Computed values

TiMo2 in #227 | DFT (r2SCAN) | cell volume per atom 17 Å³ per atom
Y5Cu4Ga in #123 | DFT (r2SCAN) | cell volume per atom 21 Å³ per atom
PbCuAsS4 in #5 | DFT (PBEsol) | cell volume per atom 22 Å³ per atom
K2ZrTiO6 in #8, -0.8% [100] uniaxial strain | DFT (PBEsol) | cell volume per atom 13 Å³ per atom
Ba2AlGaSn2H2 in P3m1 | PET-OMAD-S (machine-learned potential) | cell volume per atom 23 Å³ per atom
Ag2CdSnSe2Te2 in #5 | r2SCANh | cell volume per atom 31 Å³ per atom
HfTiVSe6 in Cm, -1.5% uniaxial strain along [010] | rev-vdW-DF2 | cell volume per atom 22 Å³ per atom
LaY3Ag2 in #123, +3.6% [110] uniaxial strain | PBEsol+SOC | cell volume per atom 27 Å³ per atom
manganese aluminum (MnAl) in #123, -1.5% [110] uniaxial strain | DFT (r2SCAN) | cell volume per atom 13 Å³ per atom
Sc5Sb4Te in I4/m | DFT (r2SCAN) | cell volume per atom 25 Å³ per atom
RaMgPH in P3m1 | SCAN+rVV10 | cell volume per atom 22 Å³ per atom
Ag9Au in #83 | SevenNet-0 (machine-learned potential) | cell volume per atom 18 Å³ per atom
TaRuPt4 in #216 | hybrid DFT (HSE06) | cell volume per atom 16 Å³ per atom
S in Cmcm | PET-MAD-S 1.6+D3(BJ) (machine-learned potential) | cell volume per atom 24 Å³ per atom [lab value: S (Fddd): volume = 26.15 Å³/atom (293 K, diffraction)]
C6H8O4 in #1, +3.6% isotropic strain within the (010) plane | r2SCAN+D3(BJ) | cell volume per atom 9 Å³ per atom [lab value: unstrained C6H8O4 (P1): volume = 9.21 Å³/atom (293 K, diffraction)]
Ta2Nb2Cr6CoNi in #10 | hybrid DFT (HSE06) | cell volume per atom 13 Å³ per atom
Hf5Ga3 in #193, -0.8% isotropic strain within the (0001) plane | DFT (PBEsol) | cell volume per atom 19 Å³ per atom [lab value: unstrained Hf5Ga3 (P63/mcm): volume = 19.48 Å³/atom (diffraction)]
V2Ga in #63 | DFT (LDA) | cell volume per atom 13 Å³ per atom
Co4RuNi in P-6m2 | DFT (PBEsol) | cell volume per atom 11 Å³ per atom
BaCaAg2As2 in #164 | DFT (r2SCAN) | cell volume per atom 25 Å³ per atom
Cd3Pb4S3Se4 in #160 | DFT (PBEsol) | cell volume per atom 24 Å³ per atom
NbTe4 in P4/mcc, +0.75% uniaxial strain along [001] | DFT (PBEsol) | cell volume per atom 28 Å³ per atom [lab value: unstrained NbTe4 (P4/mcc): volume = 27.67 Å³/atom (diffraction)]
PbPtF6 in #166 | DFT (r2SCAN) | cell volume per atom 14 Å³ per atom
Li3CoC4 in #71 | DFT (r2SCAN) (remark: doubtful: two programs disagree under PBEsol) | cell volume per atom 10 Å³ per atom